First-principles data

As measured, Cs2CO3 (P21/c) has a volume of 21.21 Å³/atom (diffraction). When Cs₂CO₃ (P2₁/c) is calculated with HSEsol, the cell volume per atom is 21 A^3/atom.
In the lab, ZnAl2O4 (Fd-3m) shows a volume of 9.46 Å³/atom (diffraction). We ran B3LYP on ZnAl₂O₄ spinel (Fd-3m) and found that its cell volume per atom is 10 A^3/atom.
When TaCo2 (Fd-3m) is measured, the volume is 12.59 Å³/atom (diffraction). When C15 TaCo2 (Fd-3m) is calculated with RPBE, the cell volume per atom is 13 A^3/atom.
When rock-salt SrTe (Fm-3m) is calculated with MS2, the cell volume per atom is 37 A^3/atom.
Experiment gives Tl3VS4 (I-43m) a volume of 26.41 Å³/atom (diffraction). We ran AM05 on Tl₃VS₄ (I-43m) and found that its cell volume per atom is 27 A^3/atom.
In the lab, Er (P63/mmc) shows a volume of 30.64 Å³/atom (diffraction). We ran PBE+D3 on hcp Er and found that its cell volume per atom is 30 A^3/atom.
Experiment gives FeB (Pnma) a volume of 8.23 Å³/atom (300 K, diffraction). When B27 FeB is calculated with r2SCANh, the cell volume per atom is 8 A^3/atom.
Measurements on Cd3As2 (I41/acd) find a volume of 25.36 Å³/atom (100 K, diffraction). We ran r2SCAN0 on alpha-Cd₃As₂ (I4₁/acd) and found that its cell volume per atom is 26 A^3/atom.